Simulation summary

Calculations on Si2GeC in Cm (at 16 GPa) with PBE+D3 yield an atomic volume of 14 A^3/atom.
Calculations on AlSc2N3 in Immm with PET-OMat-S (machine-learned potential) yield an atomic volume of 11 A^3/atom.
With PBE+D3(BJ), we obtain for In3GaSe3S in P3m1, #156 (at 4 GPa) an atomic volume of 25 A^3/atom.
With PET-MAD-S 1.6 (machine-learned potential), we obtain for W2Ta in Fmmm, #69 an atomic volume of 17 A^3/atom.
With SevenNet-0 (machine-learned potential), we obtain for Pb2SnHfO6 in R3m, #160 an atomic volume of 14 A^3/atom.
Calculations on MgZn2O3 in Imm2, #44 (at 5 GPa) with r2SCAN meta-GGA yield an atomic volume of 11 A^3/atom.
Calculations on SnGeSi in Cm, #8 with DFT (PBE) yield an atomic volume of 26 A^3/atom.
Calculations on Ge2SeTe in R-3m, #166 with DFT (PBE) yield an atomic volume of 25 A^3/atom.
Calculations on WCu2Al in Fm-3m, #225 with DFT (PBE) (remark: doubtful) yield an atomic volume of 14 A^3/atom.
With GFN1-xTB (tight binding), we obtain for In3AlN4 in P-43m, #215 an atomic volume of 16 A^3/atom.
Calculations on TiPtNi2Si4 in Pm (-0.75% uniaxial strain along [001]) with DFT (PBEsol) yield an atomic volume of 13 A^3/atom.
With RPBE, we obtain for ZnSe (under uniaxial strain of +2% in the [111] direction) an atomic volume of 25 A^3/atom. As measured, unstrained ZnSe (F-43m) has a volume of 22.76 Å³/atom (diffraction).